Calculations on strontium copper antimonide (SrCuSb) (space group P63/mmc) with PBEsol yield a Debye characteristic temperature from elastic data of 277.7 K. Experiment gives it a Debye temperature of 279 K (polycrystal, from elastic constants, from room-temperature ultrasonic sound velocities).
Calculations on In6Bi2SbSe3 (space group C2/m) with PET-MAD-S 1.6 (machine-learned potential) yield a Debye characteristic temperature from elastic data of 214.9 K.
Calculations on intermetallic MgYLuNi9 (space group R3m) with SevenNet-0 (machine-learned potential) yield a Debye characteristic temperature from elastic data of 349.8 K.
Calculations on intermetallic LaCuIn3 (space group Fmm2) with PBEsol yield a Debye characteristic temperature from elastic data of 231.3 K.
With PBEsol, we obtain for copper silver gallium oxide (Cu3AgGa4O8) (space group R-3m) a Debye characteristic temperature from elastic data of 448.8 K.
With r2SCAN, we obtain for indium tantalum oxide (InTaO3) (space group C2/m) a Debye characteristic temperature from elastic data of 178.9 K.
With PET-OMat-S (machine-learned potential), we obtain for TaNbSn4 (space group I422) a Debye characteristic temperature from elastic data of 265.9 K.
With PET-OMat-S+D3(BJ) (machine-learned potential), we obtain for rubidium silver sulfide (RbAgS3) (space group C2/c) a Debye characteristic temperature from elastic data of 155.2 K.
With PBEsol, we obtain for intermetallic Sr2PdAg (space group P21/m) a Debye characteristic temperature from elastic data of 198.6 K.
With r2SCAN, we obtain for rubidium potassium bromide (RbK2Br3) (space group P1) a Debye characteristic temperature from elastic data of 154.9 K.
With AM05, we obtain for KLi2Sb (space group Pmmn) a Debye characteristic temperature from elastic data of 224.3 K.
With r2SCAN, we obtain for calcium palladium aluminum germanide (CaPdAl2Ge) (space group Fmm2) a Debye characteristic temperature from elastic data of 406.5 K.